DFT results

Task: estimate the PBEsol+D3 result for GeSi3C6 (space group Cm) (biaxially strained by +2% in the (001) plane, cell otherwise fixed).
Answer: near-Fermi-level density of states (DOS, window half-width ≈ 0.2 eV) 0.162 states/eV per atom

Q: What does PBEsol give for BaZr3 (space group Fm-3m)?
A: The average volume per atom is 25.1 Å3/atom.

Q: What does PBE give for Sr2ZrTiO6 (space group P4/mmm)?
A: The lattice parameter a is 5.725 Å, the unit-cell parameter c is 4.085 Å, the mass density is 5.089 g cm⁻³, the average nearest-neighbor distance is 2.166 Å, the shortest center-to-vertex distance in the O coordination polyhedron is 1.961 Å and the maximum first-shell bond length around oxygen is 2.087 Å.

Task: estimate the PBE result for NaCl-type CdTe.
Answer: near-Fermi-level density of states (DOS, window half-width ≈ 0.2 eV) 0.440 states/eV per atom and avg. Fermi velocity vF 5.398 10⁵ m/s

Task: estimate the PBEsol result for IrCo6 (space group Cmcm).
Answer: magnetic moment per atom 1.48 μ_B/atom

Q: What does HSE06@PBE give for ZnSnO3 (space group R-3) (on the lattice of ZnGeO3)?
A: The computed bandgap energy is 4.21 eV.
Experimentally, unstrained ZnSnO3 (R-3) has an optical gap of 3.7 eV (at an unstated temperature, by optical absorption).

Q: What does PBE give for SiO2 (space group C2/c) (ε_[001] = +1.5%, uniaxial)?
A: The electron effective mass m* is 0.55 mₑ.
In the lab, SiO2 (amorphous) shows an electron mass of 0.5 m_e (film, tunnelling effective mass, thermally grown thin oxide, Fowler-Nordheim tunnelling).

Task: estimate the EAM (force field) result for hcp Cu.
Answer: minimum optical phonon frequency ω_min at the Γ point (imaginary modes negative) 107.3 cm^-1

Q: What does LDA give for AuZn (space group R-3m)?
A: The near-Fermi-level density of states (DOS, window half-width ≈ 0.2 eV) is 0.304 states/eV per atom and the avg. Fermi velocity vF is 10.72 10⁵ m/s.

Task: estimate the PBEsol result for HfZrO4 (space group P2_1) ((001) in-plane biaxial strain of -1.2%).
Answer: electron effective mass m* 1.28 mₑ

Q: What does MACE-MPA-0 (machine-learned potential) give for AlTaO4 (space group Cmc2_1) ((001) in-plane biaxial strain of +0.75%)?
A: The strain energy is 1.224 meV per atom and the average in-plane stress (σxx + σyy)/2 (tensile > 0) is 2.137 GPa.

Task: estimate the WC result for NbNi9Ga2 (space group P4/mmm) ((001) in-plane biaxial strain of -1%).
Answer: computed bandgap energy 0.00 eV

Task: estimate the PBE result for KCl.
Answer: Hill shear modulus 9.36 GPa, aggregate Young's modulus Y (VRH) 23.56 GPa, elastic modulus C11 36.56 GPa, elastic modulus C12 6.11 GPa and elastic modulus C44 6.69 GPa
In experiments on it, the shear modulus is 9.4 GPa (sylvite, 298 K, isotropic average), the Young's modulus is 24 GPa (298 K, forged single crystal), the C11 is 40.5 GPa (sylvite, single crystal, 298 K), the C12 is 6.98 GPa (B1, single crystal, 298 K, adiabatic) and the C44 is 6.25 GPa (rocksalt).

Task: estimate the LAK result for In2AlSb3 (space group P3m1) (ε_[11-20] = -2%, uniaxial).
Answer: strain energy 3.039 meV per atom and uniaxial normal stress (compression negative) -1.369 GPa

Task: estimate the r2SCAN result for Ti2ZrMoC4 (space group P2/m).
Answer: near-Fermi-level density of states (DOS, window half-width ≈ 0.2 eV) 0.368 states/eV per atom

Q: What does r2SCAN+D3(BJ) give for In2SeS (space group P-6m2) (remark: doubtful: it includes the strain energy of another functional's geometry)?
A: The enthalpy of formation is -0.71 eV per atom.